V3P (I-4) by r2SCAN, from the Fermi surface → average unscreened plasma frequency 1.68 eV
Na4O4Si (P-1, no. 2) by r2SCAN meta-GGA → ΔEf -2.28 eV atom⁻¹ [observed: formation enthalpy = -2100 kJ/mol (298 K, Kubaschewski's thermochemical tables)]